First-principles data

* AgAlS2 (P3m1), +1% biaxial strain in the (10-10) plane: r2SCAN average volume per atom 18.6 Å3/atom; vs experimental value: unstrained AgAlS2 (P3m1): volume 18.14 Å³/atom (diffraction)
* Ca2Au2AsP (Cm, No. 8): LDA average volume per atom 20.8 Å3/atom
* Cd4Zn3S5Te2 (R3m, No. 160), under biaxial strain of -1% in the (0001) plane: Stillinger-Weber (force field) average volume per atom 24.5 Å3/atom
* CoCu2Sn2 (P-6m2, No. 187): HSE12s average volume per atom 16.2 Å3/atom
* YZnNiGe2 (F222, No. 22): PET-OMat-S (machine-learned potential) average volume per atom 17.1 Å3/atom
* SnS2 (Fd-3m), -1.2% uniaxial strain along [001]: r2SCAN average volume per atom 23.6 Å3/atom
* Ag7Al (Fm-3m, No. 225): r2SCAN+D3(BJ)-ATM average volume per atom 16.8 Å3/atom
* LiCuAl2SeTe3 (P1, No. 1): CAM-B3LYP average volume per atom 27.2 Å3/atom
* face-centered tetragonal indium, under biaxial strain of -1.5% in the (100) plane: r2SCAN average volume per atom 25.9 Å3/atom; vs experimental value: unstrained In (I4/mmm): volume 26.14 Å³/atom (diffraction)
* HfV2N (P4/nmm, No. 129): MACE-MPA-0 (machine-learned potential) average volume per atom 12.7 Å3/atom
* Ga4N3As (P3m1, No. 156), +3% uniaxial strain parallel to [1-100]: GFN1-xTB (tight binding) average volume per atom 15.9 Å3/atom
* GaSiCN (P3m1): PBEsol average volume per atom 10.8 Å3/atom
* Ba2TaSnO6 (P4/mmm, No. 123): PBEsol average volume per atom 14.4 Å3/atom
* CuAl (P4/mmm, No. 123): HSE06 average volume per atom 13.4 Å3/atom; vs experimental value: CuAl (C2/m): volume 14.03 Å³/atom (diffraction)
* galena (lead(II) sulfide) (Fm-3m, No. 225): MACE-MPA-0 (machine-learned potential) average volume per atom 27.3 Å3/atom; vs experimental value: volume 25.91 Å³/atom (150 K, diffraction)
* CdGeTeO6 (P312): HSE06 average volume per atom 12.0 Å3/atom
* gallium niobate (C2/m, No. 12): PET-MAD-S 1.6 (machine-learned potential) average volume per atom 12.5 Å3/atom; vs experimental value: GaNbO4 (C2): volume 12.59 Å³/atom (diffraction)
* Ca2PI (P-3m1, No. 164): PET-OMat-S (machine-learned potential) average volume per atom 30.9 Å3/atom; vs experimental value: Ca2PI (R-3m): volume 29.75 Å³/atom (diffraction)
* NaLi2O9 (Imm2): r2SCAN average volume per atom 10.4 Å3/atom
* Ca4Po3Te (Pm-3m, No. 221): r2SCAN average volume per atom 34.3 Å3/atom
* Ti2MoC2Si (P6_3mc, No. 186): rSCAN average volume per atom 11.8 Å3/atom
* Y2ZnIn (P4/mmm): SOGGA average volume per atom 23.4 Å3/atom
* zinc germanate (Cmmm, No. 65): rigid-ion Morse (force field) average volume per atom 10.4 Å3/atom; vs experimental value: Zn2GeO4 (R-3): volume 13.41 Å³/atom (diffraction)
* CoPd2Al3 (P4/mmm, No. 123): r2SCAN average volume per atom 13.3 Å3/atom